1. molybdenum(VI) sulfide in #74: DFT-HSE06 average volume per atom 19.0 A^3/atom
2. NiLi intermetallic in #221: DFT-r2SCAN average volume per atom 10.8 A^3/atom
3. FePd₂Cu intermetallic in #123, +0.75% uniaxial strain along [001]: DFT-PBEsol average volume per atom 13.1 A^3/atom
4. Mo2N in R-3m: MACE-MPA-0 (machine-learned potential) average volume per atom 11.9 A^3/atom [measured: Mo2N (I41/amd): volume = 11.76 Å³/atom (diffraction)]
5. calcium mercury oxide (Ca₂HgO₃) in #166: DFT-HSE06 average volume per atom 16.1 A^3/atom
6. ordered Ga₀.₅Al₀.₅N in #123, -2% biaxial strain in the (100) plane: PBEsol+D3(BJ) average volume per atom 8.4 A^3/atom
7. r-boron nitride, at 1.5 GPa: r2SCAN+rVV10 average volume per atom 8.5 A^3/atom [measured: BN (F-43m) at ambient pressure: volume = 5.91 Å³/atom (diffraction)]
8. BaSrBeAs2 in Cm: DFT-r2SCAN average volume per atom 28.8 A^3/atom
9. dimagnesium tricarbide in #12, +1.2% uniaxial strain along [001]: DFT-HSE06 average volume per atom 10.9 A^3/atom
10. Rh₂ZnAl intermetallic in #123: AM05 average volume per atom 13.1 A^3/atom
11. titanium palladium germanide (TiPdGe) in #189, -1% uniaxial strain along [11-20]: DFT-r2SCAN average volume per atom 15.5 A^3/atom [measured: unstrained TiPdGe (P-62m): volume = 15.52 Å³/atom (293 K, diffraction)]
12. Nb₅Ag intermetallic in #65, -1.5% uniaxial strain along [100]: MACE-MPA-0 (machine-learned potential) average volume per atom 18.0 A^3/atom
13. Sc₃CoNiZn intermetallic in #139: PET-OMat-S (machine-learned potential) average volume per atom 16.6 A^3/atom
14. TiRhNiAl intermetallic in #216: optB88-vdW average volume per atom 13.6 A^3/atom
15. zirconium palladium silicide (Zr₂PdSi₂) in #71: r2SCAN+SOC average volume per atom 17.0 A^3/atom
16. YKSe2 in P-3m1: DFT-PBEsol average volume per atom 28.6 A^3/atom
17. TiV2C2 in R-3m: vdW-DF-cx average volume per atom 10.5 A^3/atom
18. indium aluminum arsenide (InAl₅As₆) in #156: DFT-HSE06 average volume per atom 23.7 A^3/atom
19. beta1-AlCu₃, -1% biaxial strain in the (111) plane: DFT-r2SCAN average volume per atom 11.9 A^3/atom
20. NbPdGa intermetallic in #187: DFT-PBEsol average volume per atom 15.4 A^3/atom
21. strontium bismuth oxide (SrBi₂O₄) in #12, -0.75% biaxial strain in the (100) plane: PET-OMAD-S+D3(BJ) (machine-learned potential) average volume per atom 16.4 A^3/atom
22. thallium arsenic selenide in #160: DFT-HSE06 average volume per atom 30.9 A^3/atom [measured: volume = 28.50 Å³/atom (diffraction)]
23. ordered Cd₀.₂₅Zn₀.₇₅Te₀.₅S₀.₅ in #38: rev-vdW-DF2 average volume per atom 25.9 A^3/atom
24. indium aluminum phosphide (InAl₂P₃) in #119, -1% biaxial strain in the (001) plane: DFT-PBEsol average volume per atom 21.8 A^3/atom
25. strontium palladium germanide (SrPdGe₃) in #42: DFT-r2SCAN average volume per atom 20.7 A^3/atom
26. Mg₂CdSTe₂ in #21: SevenNet-l3i5 (machine-learned potential) average volume per atom 27.5 A^3/atom
27. Sc2RuCd2 in I4/mmm: PET-OMat-S (machine-learned potential) average volume per atom 20.2 A^3/atom
28. CuNiBi2In8 in I4/mmm: optPBE-vdW average volume per atom 27.5 A^3/atom
29. Mg3HgZn2Te6 in P3m1: DFT-r2SCAN average volume per atom 32.3 A^3/atom
30. titanium platinum germanide (TiPtGe) in #189: DFT-PBEsol average volume per atom 15.4 A^3/atom
31. In6P4SbAs in Cm, +3% biaxial strain in the (010) plane: GFN1-xTB (tight binding) average volume per atom 28.8 A^3/atom
32. ordered In₀.₄Ga₀.₄Al₀.₂N in #160: PET-MAD-S 1.6 (machine-learned potential) average volume per atom 12.8 A^3/atom